Calculated properties

| Compound | Symmetry | Case | Method | Remark | Result | measured |
|---|---|---|---|---|---|---|
| trigonal GeI2 | P3m1 | - | HSE06 hybrid DFT | - | theoretical smallest direct gap 2.618 eV | GeI2 (P-3m1): band gap = 2.59 eV (optical measurement) |
| monoclinic Sn2PbGeSe2Te2 | Pm | +0.8% biaxial strain in the (001) plane | r2SCAN+rVV10 | - | theoretical smallest direct gap 0.561 eV | - |
| tetragonal BaRhIrSi2 | I-4m2 | - | PET-OMat-S (machine-learned potential) | - | energy of formation -0.83 eV per atom | - |
| tetragonal Ba2TeS | P4/mmm | - | DFT-LDA | doubtful: it includes the strain energy of another functional's geometry | energy of mixing from BaTe and BaS in the Fm-3m structure 89.62 meV/atom | - |